Simulation summary

Within r2SCAN+D3(BJ), tetracyanoethylene (C6N4) in P2_1/c (at 1.5 gigapascals) (remark: without LO-TO splitting) is found to have a maximum zone-center phonon frequency (no LO-TO splitting) of 2341 1/cm.
Zr6Al2GaN3 in C2/m was studied in r²SCAN, where its V/N equals 16 Å3/atom.
MoIrRuNb in Pmmm was studied in SevenNet-l3i5 (machine-learned potential), where its ΔEf equals -0.3 eV atom⁻¹.
palladium diantimonide (PdSb2) in Pnnm (+2.4% strain applied along the [010] axis) was studied in GGA-PBEsol, where its V/N equals 24 Å3/atom. In experiments on unstrained PdSb2 (Pa-3), the volume is 22.45 Å³/atom (diffraction).